First-principles data

Y4Se3SCl4 (space group Fmm2), +1.5% shear strain between [100] and [001]; r2SCAN+D3(BJ) (remark: without LO-TO splitting); top zone-centre optical mode: 281 1/cm
NbCd3 (space group Pm-3m); DFT-r2SCAN (remark: without LO-TO splitting); top zone-centre optical mode: 187 1/cm
Ti3Ir2Pt (space group No. 123), biaxial ε_∥ = +1.2%, (001) plane; DFT-HSE06 (remark: without LO-TO splitting); top zone-centre optical mode: 320 1/cm
K2BaCdBiSb (space group I212121); SevenNet-l3i5 (machine-learned potential) (remark: without LO-TO splitting); top zone-centre optical mode: 110 1/cm
Au4AgIn (space group C2/m); PET-OMAD-S (machine-learned potential) (remark: without LO-TO splitting); top zone-centre optical mode: 156 1/cm
cubic BaZrO3 (space group Pm-3m), +2% uniaxial strain along [001], other dimensions held; DFT-r2SCAN (remark: without LO-TO splitting); top zone-centre optical mode: 485 1/cm [observed: unstrained BaZrO3 (cubic perovskite, Pm-3m): highest zone-centre phonon = 520 cm⁻¹ (ceramic, IR spectroscopy)]
Cd3Zn3S2Se4 (space group P3m1), -0.8% uniaxial strain along [1-100]; DFT-PBEsol (remark: without LO-TO splitting); top zone-centre optical mode: 317 1/cm
ordered Hg0.5Cd0.5Te (space group No. 8); DFT-r2SCAN (remark: without LO-TO splitting); top zone-centre optical mode: 146 1/cm
Ge4RuP4 (space group No. 1), (001) biaxial strain, ε_∥ = +3%, ε_⊥ = 0; PET-MAD-S 1.6 (machine-learned potential) (remark: without LO-TO splitting); top zone-centre optical mode: 361 1/cm
Li3LaSb2 (space group No. 164), using the Li3LaBi2 cell parameters; optB88-vdW (remark: without LO-TO splitting); top zone-centre optical mode: 364 1/cm
YCuAl5 (space group No. 123); DFT-PBEsol (remark: without LO-TO splitting); top zone-centre optical mode: 338 1/cm
Sc2MnAuC (space group P4/mmm), at 2 GPa; DFT-r2SCAN (remark: not the ground state; without LO-TO splitting); top zone-centre optical mode: 658 1/cm
Ba2CuAuO4 (space group P4/mmm); DFT-PBEsol (remark: without LO-TO splitting); top zone-centre optical mode: 589 1/cm
CuZn3Te4 (space group No. 215), biaxial ε_∥ = +2%, (110) plane; DFT-PBEsol (remark: without LO-TO splitting); top zone-centre optical mode: 183 1/cm
ordered Sn0.5Ge0.5S0.25Se0.75 (space group No. 160), uniaxial [11-20] strain of +0.75%; DFT-PBEsol (remark: doubtful: it relaxed to a cell whose proportions differ from the given one's by over 8%; without LO-TO splitting); top zone-centre optical mode: 217 1/cm
Pb2As2STe4 (space group No. 160); rVV10 (remark: without LO-TO splitting); top zone-centre optical mode: 210 1/cm